{"compound": "TiNiZn", "space_group": "P-62m, hexagonal", "method": "DFT-r2SCAN", "mean atomic volume [Å3/atom]": 13}
{"compound": "Fr2AgPS4", "space_group": "P-1", "method": "r2SCAN+rVV10", "mean atomic volume [Å3/atom]": 30}
{"compound": "CaLa3In2", "space_group": "Pmma, orthorhombic", "method": "DFT-r2SCAN", "mean atomic volume [Å3/atom]": 33}
{"compound": "SrEuGeSe4", "space_group": "Ama2, orthorhombic", "method": "r2SCAN+rVV10", "mean atomic volume [Å3/atom]": 28}
{"compound": "BaLa4Se6", "space_group": "Cmcm, orthorhombic", "method": "r2SCAN+rVV10", "mean atomic volume [Å3/atom]": 31}
{"compound": "C2H7N4NaO2", "space_group": "Pnma, orthorhombic", "method": "r2SCAN+rVV10", "mean atomic volume [Å3/atom]": 9, "observed": "volume = 9.27 Å³/atom (293 K, diffraction)"}
{"compound": "Y2Au3In", "space_group": "Fmmm, orthorhombic", "method": "DFT-r2SCAN", "mean atomic volume [Å3/atom]": 22}
{"compound": "Ba2AgMoO6", "space_group": "C2/m, monoclinic", "method": "DFT-r2SCAN", "mean atomic volume [Å3/atom]": 14}
{"compound": "Ca2Mg12In7", "space_group": "P-3, trigonal", "method": "DFT-r2SCAN", "mean atomic volume [Å3/atom]": 24}
{"compound": "PdSnTe3", "space_group": "P21/m, monoclinic", "method": "r2SCAN+rVV10", "mean atomic volume [Å3/atom]": 29}
{"compound": "NaTiO(PO4)", "space_group": "Pna21", "method": "DFT-r2SCAN", "mean atomic volume [Å3/atom]": 13}
{"compound": "YPd4Zn8", "space_group": "I4/mmm, tetragonal", "method": "DFT-r2SCAN", "mean atomic volume [Å3/atom]": 16}